## ZrSnTeSSe2, 2D slab
optB88-vdW results
density of states within about 0.4 eV of the Fermi level: 0.190 states/eV per atom

## ordered WS1.5Se0.5 (Pmn21), point defect Va_S^{×} (site 2 of 3), 24-atom cell, chemical potentials of the pure elements
PBE+D3(BJ) results
formation energy: 3.59 eV

## InTe (C2/m), (110) surface, 8.3 Å film
HSEsol results
calculated smallest direct gap: 1.317 eV
experiment: bulk InTe (tetragonal TlSe-type, I4/mcm): band gap = 0.4 eV (77 K, scanning tunnelling spectroscopy)

## H2CdO2 (P-3m1), 2D slab, 4-layer stack
HSE06@PBE results
calculated band gap: 3.45 eV
experiment: H2CdO2 (P-3m1): band gap = 4.45 eV (nanostructure, 40 nm, optical absorption)

## ordered Mg0.4Zn0.6O (Imm2), point defect Ag_Mg, 1 in every 6 substituted
hybrid DFT (HSE06) results
calculated widest gap near the Fermi level: 1.465 eV
calculated gap between filled and empty levels: 1.220 eV
net spin moment of the cell: 1 μB
largest spin moment on one atom: 0.376 μB
experiment: Mg0.4Zn0.6O (alloy, wurtzite, P63mc): optical gap = 4.35 eV (film, 298 K, approximate, excitonic absorption edge, barrier layers, optical transmittance)

## (0001) Al2Sn surface (P6222), film 13.0 angstroms in thickness
PBE+D3(BJ) results
work function: 3.95 eV

## stumpflite (PtSb), point defect Au_Pt, 1 in every 16 substituted
DFT (PBE) results
lattice constant a: 4.233 Å
lattice constant c: 5.564 Å
mean distance from the doped site to its 8 nearest neighbours: 2.856 Å
change in volume per atom: 0.782 %

## PbS (P63mc), (11-20) surface, 6.2 Å film
DFT (PBE) results
electron affinity: 3.86 eV
experiment: PbS (Fm-3m): electron affinity = 4.6 eV (300 K)